formula & symmetry & case & experiment & functional & remark & result \\
\hline
CH6N3O4Re & P-1 & - & - & r2SCAN+D3(BJ) & - & calculated direct gap E$_{g}$,dir 3.797 eV \\
Bi2Sb2S3Te3 & P2/m & - & - & MN15 & - & calculated direct gap E$_{g}$,dir 1.436 eV \\
BaCa3Mg4P4H4 & I4mm & - & - & PBEsol & - & calculated direct gap E$_{g}$,dir 0.906 eV \\
monoclinic BaLi$_{2}$GeSTeSe$_{2}$ & Cm, monoclinic & same cell size and shape as Li$_{2}$BaSiSTeSe$_{2}$ & - & HSE06 & - & calculated direct gap E$_{g}$,dir 1.976 eV \\
triclinic C$_{12}$H$_{18}$P$_{2}$O$_{5}$ & P1, triclinic & at 1.5 GPa & - & CAM-B3LYP & - & calculated direct gap E$_{g}$,dir 5.658 eV \\
orthorhombic ZnCd$_{5}$STe$_{5}$ & Pmm2, orthorhombic & - & - & evGW0@r2SCAN & - & calculated direct gap E$_{g}$,dir 1.669 eV; median photon energy of the optical transitions 5.410 eV \\
rhombohedral Cd$_{6}$MgS$_{7}$ & R3m, rhombohedral & +1.5% (0001) biaxial strain & - & TASK & - & calculated direct gap E$_{g}$,dir 2.829 eV \\
PbAt2 & P63mc & - & - & RS-DDH & - & calculated direct gap E$_{g}$,dir 2.185 eV \\
monoclinic Ti$_{5}$Al$_{15}$La$_{3}$O$_{37}$ & Cc, monoclinic & - & - & HSE06 & - & calculated direct gap E$_{g}$,dir 3.203 eV \\
monoclinic CdNa$_{2}$GeSe$_{3}$Te & Cm, monoclinic & - & - & optB88-vdW & - & calculated direct gap E$_{g}$,dir 0.759 eV \\
K2AuGaF6 & C2/m & - & - & HSE12s & - & calculated direct gap E$_{g}$,dir 5.111 eV \\
monoclinic SnHgLi$_{2}$SSe$_{3}$ & Cm, monoclinic & - & - & optB88-vdW & - & calculated direct gap E$_{g}$,dir 0.838 eV \\
triclinic Cd$_{2}$Ba$_{7}$Li$_{2}$P$_{12}$O$_{40}$ & P$\bar{1}$, triclinic & - & - & MS-PBEl & - & calculated direct gap E$_{g}$,dir 4.537 eV \\
monoclinic ordered Sc$_{0.25}$Ga$_{0.5}$Al$_{0.25}$N & Pm, monoclinic & shear strain of +2.25% between the [100] and [010] directions & - & r2SCAN0 & - & calculated direct gap E$_{g}$,dir 4.983 eV \\
Na2UF8 & I4/mmm & - & - & HSEsol & - & calculated direct gap E$_{g}$,dir 4.853 eV \\
triclinic AlSH & P1, triclinic & - & - & DD-PBE0 & - & calculated direct gap E$_{g}$,dir 4.066 eV \\
beta-Li$_{3}$PO$_{4}$ & - & under uniaxial strain of -3% in the [100] direction & unstrained Li3PO4 (Pnma): optical gap 8.16 eV (single crystal, 293 K, optical absorption edge at K = 100 cm-1) & GW (G0W0 from PBEsol) & - & calculated direct gap E$_{g}$,dir 9.027 eV \\
rock-salt SrO & - & - & smallest direct gap 5.79 eV (NaCl type, single crystal, 2 K, direct gap at X point) & TASK & - & calculated direct gap E$_{g}$,dir 5.082 eV \\
monoclinic Cu$_{2}$Ba$_{2}$Te$_{2}$Se & C2/m, monoclinic & - & - & sX-LDA & - & calculated direct gap E$_{g}$,dir 1.844 eV \\
MgCdS2 & P3m1 & - & - & LDA & - & calculated direct gap E$_{g}$,dir 2.002 eV \\
tetragonal Cd$_{4}$BeS$_{5}$ & I$\bar{4}$, tetragonal & - & - & B3PW91 & - & calculated direct gap E$_{g}$,dir 2.900 eV \\
triclinic C$_{23}$H$_{25}$NO$_{4}$ & P$\bar{1}$, triclinic & - & - & HSE06+D3(BJ) & doubtful: the cell isn't fully relaxed & calculated direct gap E$_{g}$,dir 2.629 eV \\
beta-PbO & Pbcm, orthorhombic & at 2 GPa & PbO (P4/nmm) at ambient pressure: smallest direct gap 2.84 eV (300 K, optical absorption) & HSEsol & - & calculated direct gap E$_{g}$,dir 3.109 eV \\
rock-salt SnTe & - & under uniaxial strain of +1.5% in the [111] direction & unstrained SnTe (NaCl type, Fm-3m): band gap 0.18 eV (300 K) & M06-2X & - & calculated direct gap E$_{g}$,dir 2.243 eV \\
monoclinic ordered Cs$_{2}$Cd$_{0.5}$Zn$_{0.5}$Ge & C2/m, monoclinic & same cell size and shape as Cs$_{4}$CdZnPb$_{2}$ & - & revM06 & - & calculated direct gap E$_{g}$,dir 1.361 eV \\
Al2Ti2O7 & C2/c & +0.75% uniaxial strain along [001] & - & HSE12 & - & calculated direct gap E$_{g}$,dir 5.976 eV \\
Zn3SiSe2F6 & P-3m1 & - & - & SCAN+rVV10 & - & calculated direct gap E$_{g}$,dir 3.360 eV \\
orthorhombic CuC$_{2}$N$_{3}$ & Pnma, orthorhombic & at 4 GPa & - & PBEsol & - & calculated direct gap E$_{g}$,dir 2.272 eV \\
rhombohedral Zn$_{6}$S$_{5}$Se & R3m, rhombohedral & - & - & HLE16 & - & calculated direct gap E$_{g}$,dir 3.031 eV \\
O3-CoNaO$_{2}$ & R$\bar{3}$m, rhombohedral & - & - & WC & - & calculated direct gap E$_{g}$,dir 0.839 eV \\
tetragonal Y$_{2}$SeO$_{6}$ & I$\bar{4}$2m, tetragonal & -3% (110) biaxial strain & - & HSE06 & - & calculated direct gap E$_{g}$,dir 5.551 eV \\
Cs2CaZn2S4 & C2/m & +2% uniaxial strain along [010], other dimensions held & - & HSE06 & - & calculated direct gap E$_{g}$,dir 3.564 eV; orientationally averaged effective hole mass (harmonic average) 0.981 m_0; energy difference ΔE with respect to the unstrained lattice 2.172 meV atom⁻¹; applied uniaxial stress (σ > 0 for tension) 1.259 GPa \\